compound & symmetry & case & theory & remark & result & experiment \\
\hline
MnP-type ZrTe & Pnma & - & LAK & - & computed bandgap energy 0.00 eV & - \\
CrNi3As2 (chromium nickel arsenide) & Ibam & - & r2SCAN & - & N(E) within ~0.4 eV of EF 0.710 states/eV per atom; degree of spin polarisation around EF -13.17 %; largest single-site spin moment (m_max) 2.405 μB & - \\
SbAl3N2P2 & P3m1 & - & PBEsol+D3(BJ) & - & computed bandgap energy 0.00 eV & - \\
Mn5Ga & Cmmm & - & PBEsol & - & N(E) within ~0.2 eV of EF 0.990 states/eV per atom; degree of spin polarisation around EF 38.67 %; largest single-site spin moment (m_max) 2.636 μB & - \\
ZrW2AlC2 (zirconium tungsten aluminum carbide) & P63/mmc & - & r2SCAN & - & unit-cell parameter a 3.083 Å; unit-cell parameter c 19.07 Å; ρ_calc 10.79 g/cm³; average nearest-neighbor distance 2.270 Å & - \\
SnO & I4/m & +1.2% biaxial strain in the (100) plane & r²SCAN+rVV10 & - & atomic volume 21.5 Å³ per atom & unstrained SnO (P4/nmm): volume = 17.46 Å³/atom (diffraction) \\
GaInPAs & I-4m2 & - & HSE06 & - & ΔHf -0.38 eV/atom & - \\
intermetallic Ir2Co5 & R-3m & +0.75% isotropic strain within the (0001) plane & r2SCAN & - & N(E) within ~0.2 eV of EF 0.959 states/eV per atom; degree of spin polarisation around EF -64.84 %; largest single-site spin moment (m_max) 1.982 μB & - \\
YLa2O4Cl & P4/mmm & - & HSE06 & - & ΔHf -3.40 eV/atom & - \\
FeCoSi (iron cobalt silicide) & P3m1 & - & PBEsol+DMFT & - & maximum PM-phase persistent d-shell moment 2.351 μB; largest instantaneous d-shell magnetic moment 2.598 μB & - \\
ZrVNi2Si4 & P4mm & - & BLYP & - & magnetic moment 0.08 Bohr magnetons per atom & - \\
MgLa2CoC & P4/mmm & - & PBEsol & without LO-TO splitting & highest-frequency Γ mode without LO–TO splitting 710 1/cm & - \\
intermetallic TaW5 & C2/m & - & PET-OMAD-S (machine-learned potential) & - & minimum optical phonon frequency ω_min at the Γ point (imaginary modes negative) 129.4 1/cm & - \\
Cr7Si & Pm-3 & - & PBEsol & - & ΔHf -0.13 eV/atom & - \\
Ga3Al2N4P & R3m & pressure: 9 GPa & PBEsol & - & atomic volume 11.8 Å³ per atom & - \\
IrPdNi4Ge4Si2 & I4mm & +2.4% isotropic strain within the (100) plane & optB88-vdW & - & N(E) within ~0.4 eV of EF 0.482 states/eV per atom & - \\